| Crystal | Symmetry | System | Theory | Remark | Result | experiment |
|---|---|---|---|---|---|---|
| Al2NP | R-3m | C substituting for N, 25% C | DFT (r2SCAN) | - | a-axis lattice constant 3.135 angstrom; unit-cell edge length c 16.61 angstrom; average distance from the impurity site to the 6 nearest atoms 2.099 angstrom; per-atom volume change ΔV/V0 -0.026 % | - |
| 1T-HfS2 | P-3m1 | Sc substituting for Hf, under +3% of biaxial strain in the (0001) plane, 1 in 9 | DFT (LDA) | doubtful: it includes the strain energy of another functional's geometry | substitution energy E_sub 0.24 eV | - |
| CoN | F-43m | (110) surface, 9.0 Å film | DFT (PBE) | - | theoretical electronic band gap 0.00 eV | - |
| hexagonal La2O3 (0001) | P-3m1 | 12.1 Å slab | r2SCAN+rVV10 | - | electron affinity 1.31 eV | La2O3 (P-3m1): electron affinity 1.9 eV |
| zinc-blende Si0.5Ge0.5 | F-43m | - | DFT (PBEsol) | - | G_VRH 56.28 GPa; Hill Young's modulus EH 137.3 GPa; c11 137.8 GPa; c12 53.63 GPa; c44 68.39 GPa; VRH Poisson's ratio 0.220 | - |
| Ba2OS | P3m1 | (11-20) surface, 9.2 Å film | DFT (LDA) | - | VBM depth below vacuum 4.14 eV | - |
| ordered Sn0.125Ge0.875 | R3m | neutral Ge vacancy defect (site 1 of 7), supercell of 32 atoms, under tin-rich conditions | DFT (PBEsol) | - | ΔEf 1.15 eV | - |
| GeSi2N4 | Pm | - | hybrid DFT (HSE06) | - | theoretical largest energy gap near the Fermi level 5.300 eV; theoretical ε(lowest unoccupied) − ε(highest occupied) 5.300 eV | - |
| AlOCl | Pmmn | sheet, 3 layers | HSE06@PBE | - | VBM depth below vacuum 8.87 eV | - |
| Ba2YNbO6 (110) | Fm-3m | 12.0 Å slab | LAK | - | electron affinity 2.78 eV | - |
| SnMgSTe | R3m | neutral S-on-Te antisite, 28-atom cell, from the pure elements | r2SCAN+rVV10 | - | ΔEf -0.69 eV | - |
| FeCoNi | P3m1 | neutral Ni-on-Fe antisite, relative to the pure elements, supercell of 27 atoms | DFT (PBE) | - | ΔEf -0.28 eV | - |
| diaspore-type ScHO2 | - | neutral Sc vacancy defect, 32-atom simulation cell | DFT (PBE) | - | average nearest-neighbor outward relaxation at the defect site 0.322 angstrom; largest host-atom relaxation distance 0.745 angstrom | - |
| SnBiSbTe4 | R3m | neutral Te self-interstitial, relative to the pure elements, supercell of 28 atoms | PET-MAD-S 1.6 (machine-learned potential) | doubtful: it includes the strain energy of another functional's geometry | ΔEf 1.85 eV | - |
| Ru2Ir5Co5 | P3m1 | Pt substituting for Ir (site 1 of 5), x_Pt = 20% | DFT (LDA) | - | mean density of states in a window of roughly ±0.4 eV centred on EF 1.218 states/eV per atom; spin polarization P close to the Fermi level -8.61 %; net magnetic moment of the simulation cell (spin only) 6.895 μ_B; largest local spin magnetic moment μ_spin 1.671 μ_B | - |
| TaV (100) | Cmmm | 6.4 Å slab | DFT (PBEsol) | doubtful: it includes the strain energy of another functional's geometry | surface formation energy 2.86 J/m2 | - |
| ordered CrCl1.5Br1.5 | - | two-dimensional crystal | DFT (r2SCAN) | - | reciprocal of the direction-averaged inverse hole effective mass 5.655 mₑ; largest local spin magnetic moment μ_spin 3.007 μ_B | - |
| InGaPSb | R3m | - | DFT (PBE) | - | a-axis lattice constant 4.286 angstrom; unit-cell edge length c 21.42 angstrom | - |
| InGaNAs (11-20) | P3m1 | 3.7 Å slab | DFT (PBE) | - | electron affinity 3.83 eV | - |
| NaAgCl2 | P4/mmm | (110) surface, 5.5 Å film | DFT (LDA) | - | electron affinity 4.11 eV | - |
| 4H-GaSe | - | two-dimensional crystal, 2 layers thick | HSE06@PBE | - | theoretical lowest direct band-gap energy E_dir 2.256 eV | GaSe (P63mc): band gap 3.5 eV (film, 1 layer, 77 K, scanning tunnelling spectroscopy) |
| Hf8N5 | P-4m2 | neutral Hf vacancy defect (site 4 of 4), 26-atom simulation cell | DFT (PBEsol) | - | mean density of states in a window of roughly ±0.4 eV centred on EF 0.483 states/eV per atom | - |
| TiMoN2 | P-3m1 | - | DFT (PBEsol) | - | c13 183.6 GPa; c33 798.0 GPa; c44 271.9 GPa; VRH Poisson's ratio 0.223; aggregate compressional wave velocity VP 9.282 km s⁻¹; polycrystalline shear wave velocity 5.543 km s⁻¹ | - |
| In2AlSb3 | P3m1 | neutral Al self-interstitial, relative to the pure elements, supercell of 24 atoms | DFT (PBEsol) | - | ΔEf 1.58 eV | - |